Computed values

Zn12As7Te2 (Cm, #8)
functional: r2SCAN
mean atomic volume: 22 A^3/atom

Mg2NiIn8 (P4/mmm, #123)
functional: r2SCAN
mean atomic volume: 23 A^3/atom

BaNi3Co2O10 (Cmcm, #63), no spin
functional: r²SCAN+U+rVV10
mean atomic volume: 13 A^3/atom

ordered K0.5Na0.5Sr2Si2PN6 (P21, #4)
functional: PBEsol
mean atomic volume: 14 A^3/atom

tungsten sulfide selenide (Cm, #8)
functional: r2SCAN
mean atomic volume: 21 A^3/atom

cadmium carbodiimide (R-3m, #166)
functional: r2SCAN
mean atomic volume: 13 A^3/atom
measured: volume 13.10 Å³/atom (diffraction)

tungstic oxide (P6mm, #183)
functional: r²SCAN+U
mean atomic volume: 15 A^3/atom
measured: WO3 (P21/c): volume 13.24 Å³/atom (diffraction)

Nb3Bi2N (I4/mmm, #139)
functional: r2SCAN
mean atomic volume: 21 A^3/atom

Ta (P4132)
functional: r2SCAN
mean atomic volume: 19 A^3/atom
measured: Ta (P-421m): volume 18.41 Å³/atom (diffraction)

ordered GaAs0.25P0.75 (P-43m, #215)
functional: r²SCAN+rVV10
mean atomic volume: 21 A^3/atom

KZr2O2N (P63mc, #186)
functional: PBEsol
mean atomic volume: 13 A^3/atom

Nb9C6Sb2 (Cm, #8)
functional: r2SCAN
mean atomic volume: 15 A^3/atom